First-principles data

MoS₂ (molybdenum disulphide), two-dimensional (2D) nanosheet by PBE => workfunction 5.11 eV
SrCaHf2O6 (space group P4/mmm), at 8 GPa by LDA => ΔV/V_0 -3.790 %
PtV2P2Br2 (space group C2/m) by PBE => near-Fermi-level density of states (DOS, window half-width ≈ 0.2 eV) 0.528 states/eV per atom
TiZrN₂ (space group P6̄m2, hexagonal) by PBE => formation enthalpy -1.62 eV/atom
NiAs-type nickel(II) telluride, -1% strain applied along the [0001] axis by PBEsol (remark: without LO-TO splitting) => top zone-centre optical mode 226 cm-1
B2 HfCo (space group Pm3̄m, cubic) by PBE => calculated density 12.52 g/cm³, nearest-neighbor distance averaged over all atoms 2.735 Å, a-axis length 3.158 Å, ⟨d⟩ from the Hf site to its 8 NNs 2.735 Å; vs experiment: a = 3.164 Å (CsCl type)
Ga₆Se₇ (space group P2₁/m, monoclinic), under 8 GPa by PBEsol0 => calculated energy gap 0.54 eV
ZnSnO2 (space group P4mm) by rVV10 (remark: without LO-TO splitting) => top zone-centre optical mode 500 cm-1
AsCl₃ (arsenic(III) chloride) (space group P2₁2₁2₁, orthorhombic) by rev-vdW-DF2 => V/N 27.8 Å³ per atom
β-dimolybdenum nitride, under biaxial strain of +1% in the (001) plane by MACE-MPA-0 (machine-learned potential) => V/N 12.4 Å³ per atom; vs experiment: unstrained Mo2N (I41/amd): volume = 11.76 Å³/atom (diffraction)
Sn₃C₅Si₄ (space group P3m1, trigonal) by PET-MAD-S 1.6 (machine-learned potential) => V/N 14.7 Å³ per atom
WTaS3Se (space group P3m1) by r2SCAN+rVV10 => near-Fermi-level density of states (DOS, window half-width ≈ 0.2 eV) 0.404 states/eV per atom
wurtzite CdSe (space group P63mc) by PET-OMat-S (machine-learned potential) => B_0 45 GPa; vs experiment: bulk modulus = 53 GPa
Hg₂SeTe (space group P3m1, trigonal), +3% strain applied along the [112̄0] axis by PBEsol => strain energy per atom 3.036 meV atom⁻¹, uniaxial stress σ (positive in tension) 1.030 GPa
Li2O (space group Fm-3m), +0.8% biaxial strain in the (111) plane by PBEsol => low-frequency dielectric constant 7.5; vs experiment: unstrained Li2O (Fm-3m): static permittivity = 8.8 (polycrystal, 298 K)
NbCrN (space group P4/nmm) by MACE-MPA-0 (machine-learned potential) => V/N 11.3 Å³ per atom; vs experiment: volume = 11.36 Å³/atom (diffraction)
NaGaSSe (space group P3m1, trigonal) by PBE+D3(BJ) => V/N 25.4 Å³ per atom
ScNb₃ (space group P2/m, monoclinic), -3% axial strain along [100] at fixed cross-section by PBEsol => nearest-neighbor distance averaged over all atoms 2.760 Å, minimum first-shell distance around Nb 2.760 Å, longest center-to-vertex distance in the Nb coordination polyhedron 3.502 Å
Sb₄SeTe₅ (space group C2/m, monoclinic), -1% strain applied along the [100] axis by PET-OMAD-S (machine-learned potential) => strain energy per atom 0.253 meV atom⁻¹, uniaxial stress σ (positive in tension) -0.265 GPa
zinc-blende ZnSe, (001) plane strained biaxially by -4.5%, remaining dimensions unchanged by PBE => lowest zone-centre optic mode frequency (negative when imaginary) 225.9 cm-1, mean high-frequency relative permittivity 7.157, directionally averaged long-wavelength refractive index 2.675; vs experiment: unstrained ZnSe (F-43m): electronic permittivity = 5.7, refractive index = 2.4 (mean value)
NaAu2 (space group Fd-3m) by PET-MAD-S 1.6 (machine-learned potential) => lowest zone-centre optic mode frequency (negative when imaginary) 64.03 cm-1
In2PAs (space group P3m1), +3% biaxial strain in the (0001) plane by PBEsol (remark: doubtful: differences from other cells or methods may come from unequal k-meshes, smearings or other settings; without LO-TO splitting) => top zone-centre optical mode 311 cm-1
SnGeO₄ (space group Cmmm, orthorhombic), +2.4% axial strain along [010] at fixed cross-section by GW (G0W0 from PBE) => calculated minimum vertical band gap 2.436 eV
GePbO₂ (space group P4mm, tetragonal), under 3 GPa by SevenNet-0 (machine-learned potential) => V/N 16.5 Å³ per atom
double perovskite strontium aluminum tantalate by HSE06@PBE => calculated energy gap 5.44 eV
Ti3WSi8 (space group Amm2) by r²SCAN => near-Fermi-level density of states (DOS, window half-width ≈ 0.4 eV) 0.378 states/eV per atom
PdCuAl₂ (space group P3̄m1, trigonal) by PBEsol => lowest zone-centre optic mode frequency (negative when imaginary) 142.7 cm-1
HgGa5 (space group P-6m2) by PBEsol => calculated density 8.056 g/cm³, nearest-neighbor distance averaged over all atoms 2.927 Å, a-axis length 2.963 Å, c lattice constant 14.89 Å, ⟨d⟩ from the Hg site to its 12 NNs 3.079 Å
GeSe (germanium selenide), two-dimensional (2D) nanosheet, in-plane strain: +2%, biaxial by PBE => strain energy per atom 4.715 meV atom⁻¹, mean normal membrane stress (tension positive) 0.888 N/m
delta-MoN (space group P63mc), +2.25% biaxial strain in the (0001) plane by optB88-vdW => near-Fermi-level density of states (DOS, window half-width ≈ 0.4 eV) 0.382 states/eV per atom
B2 ErZn (space group Pm-3m) by PBEsol => max. atomic spin moment m_s 2.389 μB
Li₃PS₂Se₂ (space group Fmm2, orthorhombic) by PBEsol => m_h* (harmonic average over directions) 1.520 m_e